- HgZn3S3Se [P3m1]: AM05 average volume per atom 21.5 Å^3/atom
- ZrCo6Ge3Si3 [P-6m2], +1.6% biaxial strain in the (0001) plane: DFT-r2SCAN perpendicular strain ε⊥ along the (0001) normal -0.861 %
- NbW5 [Cmmm, #65], at a pressure of 6 GPa: DFT-PBEsol DOS near EF (about ±0.2 eV) 0.413 states/eV per atom
- gamma-GaSe, -1% (0001) biaxial strain: DFT-r2SCAN (remark: doubtful) average electron effective mass 0.33 mₑ; vs experiment: unstrained GaSe (phase not stated): electron mass 0.17 m_e (in the basal plane, direct-gap conduction band minimum)
- Al2GaN3 [P3m1, #156]: DFT-PBEsol min. optical phonon freq. at Γ (imag. as negative) 90.87 cm^-1, ε∞ (isotropic average) 4.965, static refractive index n(0) averaged over directions 2.228, ne − no 0.042; vs experiment: Al2GaN3 (alloy, P63mc): refractive index 2.174 (film, in the basal plane, prism coupling at 632.8 nm)
- TiSi2O6 [C2, #5], (001) biaxial strain, ε∥ = +1.5%, ε⊥ = 0: DFT-PBE (remark: doubtful) average electron effective mass 4.03 mₑ
- Mg3MnO4 [Pm-3m]: DFT-PBEsol average electron effective mass 0.33 mₑ
- Sn3Pb5Se7Te [Pm]: rev-vdW-DF2 average volume per atom 29.3 Å^3/atom
- SnSb2Se2Te2, sheet, +1.6% uniaxial strain along a shortest lattice vector: DFT-r2SCAN (remark: doubtful) electron affinity (EA) 4.37 eV
- ordered SrHf0.5Ti0.5O3 [P4/mmm, #123], -0.5% strain applied along the [100] axis: DFT-r2SCAN (remark: doubtful) harmonic mean of the directional hole effective masses 1.243 mₑ
- westerveldite (FeAs), (100) biaxial strain, ε∥ = +1.5%, ε⊥ = 0: DFT-PBEsol (remark: doubtful) DOS near EF (about ±0.2 eV) 0.367 states/eV per atom
- NbPSe [Immm], +3% uniaxial strain along [010]: DFT-PBEsol distance from P to its farthest first-shell neighbor 2.575 Å, ⟨ε⊥⟩ -0.778 %
- ordered ZnS0.5Se0.5 [P3m1, #156], +1% (0001) biaxial strain: DFT-PBE (remark: without LO-TO splitting) highest phonon wavenumber at q = 0 (without LO–TO splitting) 285 cm^-1
- CoAg2Cu2 [R3m], +1% biaxial strain in the (0001) plane: DFT-PBEsol magnetization M 0.32 μB per atom
- SeI2 [P42/mnm, #136]: DFT (LDA) elastic tensor component C11 17.01 GPa, elastic tensor component C12 15.36 GPa, elastic tensor component C13 4.81 GPa, elastic tensor component C33 52.43 GPa, elastic tensor component C44 -0.93 GPa
- Zr2WVO8 [Cmmm]: DFT-r2SCAN magnetization M 0.25 μB per atom
- CoFe [Amm2, #38]: DFT-PBE distance from Fe to its farthest first-shell neighbor 2.483 Å
- ordered Sn0.5Si0.5O2 [Cmmm, #65], at the lattice parameters of SnGeO4: DFT-PBE calculated min. direct gap 1.188 eV
- ordered PbHf0.5Ti0.5O3 [P4/mmm, #123]: DFT (LDA) (remark: doubtful) average electron effective mass 0.73 mₑ
- Fe3PtPd2 [P4/mmm, #123]: DFT-PBEsol DOS near EF (about ±0.2 eV) 0.670 states/eV per atom, electron spin polarization in an energy window around EF -53.34 %, largest on-site spin moment 2.932 μB
- kesterite Ag2ZnGeS4 [I-4, #82]: PBE+D3(BJ) enthalpy of formation -0.48 eV per atom; vs experiment: Ag2ZnGeS4 (phase not stated): formation enthalpy -449.2 kJ/mol (298 K)
- SnGe2SiO8 [Pmmm]: DFT-r2SCAN theoretical density 6.026 g/cc, ⟨dNN⟩ 1.863 Å, a 5.835 Å, cell length b 6.232 Å, cell parameter along the c axis 6.367 Å
- MgHgZn3S5 [R3m]: DFT-PBE calculated band gap 0.93 eV
- GeSi2O6 [C222, #21], +2% strain applied along the [100] axis: DFT-PBE average volume per atom 15.2 Å^3/atom